| Compound | Space group | System | Method | Remark | Volume per atom [Å3/atom] | expt. |
|---|---|---|---|---|---|---|
| Au (gold) | Fm3̄m | - | DFT (PBE) | - | 18 | volume = 16.88 Å³/atom (293 K, diffraction) |
| anti-Ruddlesden-Popper Ba₄Sb₂O | - | - | DFT (PBEsol) | - | 35 | volume = 33.55 Å³/atom (diffraction) |
| CSi3 | Pm | - | DFT (PBEsol) | - | 15 | - |
| chalcopyrite zinc tin antimonide | - | at 2 GPa | optB88-vdW | - | 31 | - |
| Sc₂MnNi₂₀C₆ | Fm3̄m | - | DFT (PBE) | - | 10 | - |
| D03 Fe₃Ga | - | - | DFT (PBE) | - | 12 | Fe3Ga (Pm-3m): volume = 12.45 Å³/atom (diffraction) |
| Mo2S3Te | P3m1 | -3% biaxial strain in the (0001) plane | r2SCAN+D3(BJ) | - | 19 | - |
| hexagonal Ge₂Bi₂Te₅ | P3̄m1 | - | r2SCAN+rVV10 | - | 31 | - |
| CdMnTe₂ | Pmmm | - | CHGNet 0.3.0 (machine-learned potential) | - | 27 | - |
| ordered Mg₀.₅Zn₀.₅O | Cm | -1% biaxial strain in the (010) plane | rigid-ion Morse (force field) | - | 12 | - |
| WHf3Si4 | Pmm2 | - | DFT (PBE) | - | 17 | - |
| AlTaAs₂I₂ | Pm | at 1 GPa | PET-MAD-S 1.6+D3(BJ) (machine-learned potential) | - | 26 | - |
| Mn6RuPtC2 | P4/mmm | - | DFT (PBEsol) | doubtful | 11 | - |
| CaMnTe2 | C2/m | -1.5% uniaxial strain along [010] | SevenNet-l3i5 (machine-learned potential) | - | 29 | - |
| Fe₂Co₃Ni₃ | P4̄m2 | - | MEAM (force field) | - | 11 | - |
| HfNiSi₂ | Pmm2 | at 10 GPa | PET-MAD-S 1.6 (machine-learned potential) | - | 14 | - |